First-principles data

KRbTe(101) (P4/nmm)
functional: r2SCAN+rVV10
surface energy: 0.24 J/m²

L21 SnHfCo2
functional: DFT-r2SCAN
magnetic moment: 0.50 Bohr magnetons per atom
measured: net moment = 0.502 μB/atom (or 2.15 when corrected for impurity phases, extrapolated to 0 K, by SQUID magnetometry, on an arc-melted, annealed sample)

Co3Fe4(11-20) (R-3m)
functional: DFT-r2SCAN
surface energy: 2.56 J/m²

HfCrCuSe4 (Imma)
functional: DFT-r2SCAN
remark: without scattering by spins
BTE-calculated LTC along the a axis at 300 K using r2SCAN: 4.71 W/(m K)
κL along b at 300 K (r2SCAN, phonon BTE): 4.46 W/(m K)
c-axis lattice thermal conductivity at 300 K from the Boltzmann transport equation with r2SCAN: 3.60 W/(m K)
κL (avg., isotopically pure, 300 K, r2SCAN-BTE): 4.28 W/(m K)
max. principal κL (300 K, BTE, r2SCAN): 4.71 W/(m K)

ReCoCa2O6 (P2_1/c)
functional: r2SCAN+U
volume per atom: 11.6 Å³/atom

In6TeO12 (R-3)
functional: Boltzmann equation in r2SCAN
fraction of the phonon thermal conductivity carried by interband tunneling at 300 K (r2SCAN BTE): 9.82 %
lattice thermal conductivity anisotropy ratio κ_max/κ_min at 300 K (BTE, r2SCAN): 1.34
minimum over directions of the lattice thermal conductivity κl at 300 K from r2SCAN Boltzmann transport: 4.56 W/(m K)
mean relative spectral width of the phonon modes at 300 K from Boltzmann transport theory at the r²SCAN level: 2.44 %
mean phonon thermal conductivity at 300 K calculated with the r2SCAN functional: 5.07 W/(m K)

HfTe4 (P4/mcc)
functional: DFT-r2SCAN
formation enthalpy: -0.58 eV per atom

V2TiN (P4/nmm)
functional: r2SCAN, for the best-conducting or the mean polarisation
remark: above a zero of ε1 at 1.94 eV that is too damped to count
lowest plasmon energy for the most conductive or the average polarisation: 12.24 eV